Computed values

Hf5AlSn2 [C2/c]
functional: DFT-r2SCAN
lattice constant a: 12.34 Å
lattice constant b: 11.03 Å
lattice constant c: 5.518 Å

Y$_{4}$Zn$_{3}$In [No. 166]
functional: DFT-r2SCAN
lattice constant a: 5.113 Å
lattice constant c: 25.11 Å

KInO$_{2}$ [No. 166], Zn on the In site (Zn$_{In}$), substituted fraction x = 1/7
functional: DFT-r2SCAN
lattice constant a: 3.288 Å
lattice constant c: 18.27 Å
mean distance from the doped site to its 6 nearest neighbours: 2.160 Å
change in volume per atom: -1.543 %

YbCuBi [No. 186]
functional: DFT-r2SCAN
lattice constant a: 4.608 Å
lattice constant c: 7.543 Å
density: 10.67 g/cm³
mean distance to the nearest neighbour: 2.824 Å
shortest distance between two atoms: 2.749 Å
experiment: a = 4.581, c = 7.857 Å (powder XRD)

hexagonal WSi2 [P6222], Pd substituting for Si, 1 in 18
functional: DFT-r2SCAN
lattice constant a: 4.648 Å
lattice constant c: 6.514 Å
mean distance from the doped site to its 10 nearest neighbours: 2.635 Å
change in volume per atom: 1.492 %

TaSn2SSe5 [Cm]
functional: r2SCAN+D3(BJ)
lattice constant a: 13.86 Å
lattice constant b: 3.690 Å
lattice constant c: 9.163 Å
density: 6.185 g/cm³
mean distance to the nearest neighbour: 2.592 Å
β of the conventional cell: 104.4 °

InSb$_{2}$O$_{4}$Br [No. 123]
functional: DFT-r2SCAN
lattice constant a: 3.736 Å
lattice constant c: 9.077 Å

NaMoF6 [Fm-3m]
functional: DFT-r2SCAN
lattice constant a: 8.272 Å
density: 2.733 g/cm³
mean distance to the nearest neighbour: 1.935 Å
shortest distance between two atoms: 1.891 Å
experiment: a = 8.194 Å (powder X-ray diffraction)